- GeSi2O6 (C2): vdW-DF2 m_e* 0.55 m0
- tetragonal perovskite NO2SrTa, +2.4% biaxial strain in the (001) plane: PBEsol m_e* 0.43 m0
- KORb (P4/nmm): r2SCAN m_e* 0.45 m0
- ordered W0.25Mo0.75Te2 (Imm2), +1.2% uniaxial strain along [010]: rev-vdW-DF2 (remark: doubtful: the k-mesh, or the interpolation on it, may be too coarse) m_e* 0.49 m0
- GeO8Pb2Si (C2/m), on the lattice of Sn2GeSiO8: vdW-DF-C09 m_e* 0.29 m0
- MoSSe (Cm), +1% biaxial strain in the (100) plane: PBE+D3(BJ) m_e* 0.69 m0
- InGaSSe (R3m): LDA (VWN) m_e* 0.10 m0
- Mn2O6TiZr (R3): LDA (remark: doubtful) m_e* 2.19 m0
- GeN4PbSi (Pm): PBE m_e* 0.25 m0
- Al4InN8Sc3 (R-3m): PBE m_e* 0.46 m0
- yttrium orthoniobate (YNbO4) (Cmmm): PBEsol m_e* 0.82 m0
- HfO8Si3 (P3), on the lattice of GeSi3O8: RPBE m_e* 0.84 m0
- F6PbRb2Sn (P4/mmm), on the lattice of Cs2PbSnF6: r2SCAN m_e* 0.46 m0
- Cu2S2Se2W, two-dimensional (2D) nanosheet, +0.8% biaxial strain in its plane: GLLB-SC m_e* 1.13 m0
- LuO7Si2Y (C2): PBEsol m_e* 0.48 m0
- InGaAl2Se6 (Pm), +4.5% shear strain between [001] and [010]: GLLB-SC m_e* 0.31 m0
- Cl4Cs6O (R-3c), +2% uniaxial strain along [0001], other dimensions held: PBEsol m_e* 0.39 m0
- sodium plumbite (Na2PbO2) (C2/c): revPBE m_e* 0.77 m0
- Li2CdSiO4 (C2221), +1.5% uniaxial strain along [001]: PBEsol m_e* 0.47 m0
- BiGaSe2Te (R3m): r²SCAN+D3(BJ) m_e* 0.24 m0
- HfTi3O8 (C222): LDA m_e* 0.62 m0
- MgO5TiZr (Amm2), +4.5% shear strain between [100] and [010]: LDA (remark: doubtful) m_e* 2.87 m0
- Al2InN4Sc (P2/m): SCAN (remark: doubtful) m_e* 0.58 m0
- ZnTe (P63mc), -0.75% uniaxial strain along [11-20]: PBE m_e* 0.09 m0 [expt.: unstrained ZnTe (F-43m): electron mass 0.13 m_e]